## BaAcSbO4 in #107
r2SCAN meta-GGA results
cell volume per atom: 19.2 Å³ per atom

## IrSe2Br in #62
r2SCAN+D4 results
theoretical bandgap energy: 0.00 eV

## Ba2Be2HfO6 in Immm
DD-r2SCANH with spin-orbit coupling results
DD-r2SCANH minimum direct gap minus fundamental gap: 0.00 eV

## RbMn2AlO6 in #162
r2SCAN+rVV10 results
remark: the magnetic order is undecided
net magnetization: 0.60 μ_B/atom

## cubic perovskite TlMnCl3 in #221
r2SCAN+U fit to orders results
magnon bandwidth from energy mapping: 16 meV
Curie–Weiss temperature Θ_CW from exchange parameters fitted to magnetic orderings: -188 K
magnon velocity from energy mapping: 6.9 km/s
mean-field T_N from exchange constants fitted to magnetic orderings: 152 K
measured: Curie-Weiss temperature = -231 K (powder, fit above 160 K)

## LaSbO4 in C2/c
HSE06 hybrid DFT results
theoretical minimum direct energy gap: 4.16 eV

## ZnBe2MoN4 in #4
r2SCAN meta-GGA results
theoretical bandgap energy: 2.47 eV

## KCu2As in #166
the learned potential PET-MAD, at its own relaxed structure and not DFT's results
MLIP-relaxed volume: 22.15 Å³ per atom
formation energy ΔE_f predicted by a machine-learned interatomic potential (MLIP) for its own relaxed structure: -0.235 eV per atom
ML-predicted energy above hull at the ML-relaxed geometry: 66 meV per atom

## AlF3 in Cmmm
r2SCAN meta-GGA results
theoretical minimum direct energy gap: 8.99 eV
measured: AlF3 (R-3c): band gap = 11.0 eV (approximate value)

## AgGaI4 in #31
HSE06 hybrid DFT results
theoretical bandgap energy: 3.19 eV

## cubic K2LiAlF6 in #225
DD-r2SCANH results
theoretical bandgap energy: 14.10 eV

## CaBiO2Br in #11
HSEsol results
cell volume per atom: 20.4 Å³ per atom

## CrB-type YGe
r2SCAN meta-GGA results
cell volume per atom: 22.7 Å³ per atom

## CuAu3S2 in P-1
r2SCAN meta-GGA results
first-step O2 uptake by mass: 8.9 %

## KSiH3 in Pnma
r2SCAN+rVV10 results
net magnetization: 0.00 μ_B/atom

## RbPdCrF6 in #74
r2SCAN+U results
density ρ: 4.19 g/cm3
formation energy ΔE_cp relative to the most competing phases: 10 meV per atom

## SrAu2Al3 in P6/mmm
DFT (PBE) results
net magnetization: 0.00 μ_B/atom

## pyrite-type AuSb2
r2SCAN meta-GGA results
density ρ: 9.58 g/cm3
formation energy ΔE_cp relative to the most competing phases: -48 meV per atom
cohesive energy per atom: 2.90 eV per atom
total density of states (TDOS) at E_F: 0.42 per eV per atom
measured: density = 9.98 g/cm³ (aurostibite, synthetic)

## Ca4Al5B11O28 in #3
r2SCAN meta-GGA results
cell volume per atom: 8.8 Å³ per atom

## ThCBr in #14
r2SCAN+rVV10 results
formation energy per atom: -1.26 eV per atom

## BaPtSb in P-6m2
r2SCAN+rVV10 results
cell volume per atom: 29.3 Å³ per atom

## SCl5F in #215
r2SCAN+D4 results
density ρ: 1.88 g/cm3
formation energy ΔE_cp relative to the most competing phases: 196 meV per atom

## NpOS in P4/nmm
r2SCAN meta-GGA results
formation energy per atom: -2.85 eV per atom

## YTeBr in #59
HSE06 hybrid DFT results
theoretical minimum direct energy gap: 2.17 eV

## CaMg2Al2 in #139
r2SCAN meta-GGA results
net magnetization: 0.00 μ_B/atom

## BaLaScO4 in #129
r2SCAN meta-GGA results
net magnetization: 0.00 μ_B/atom

## V2MnCoB4 in #25
r2SCAN meta-GGA results
maximum on-site magnetic moment: 2.50 μB
μ_0M_s: 0.00 T
spin polarization ratio at the Fermi energy (absolute value): 0.0 %
lowest energy among non-FM spin configurations, referenced to FM: -5 meV per magnetic atom

## LuCo2 in #194
r2SCAN meta-GGA results
net magnetization: 0.86 μ_B/atom

## LaLu2Pt2 in #156
r2SCAN meta-GGA results
cell volume per atom: 24.9 Å³ per atom

## LuZnON in #129
HSE06 hybrid DFT results
theoretical bandgap energy: 1.77 eV

## cubic ZnIn2S4 in #227
r2SCANh results
cell volume per atom: 21.4 Å³ per atom
measured: volume = 21.21 Å³/atom (diffraction)

## NiMnFe3VO8 in #2
r2SCAN+U results
formation energy per atom: -1.82 eV per atom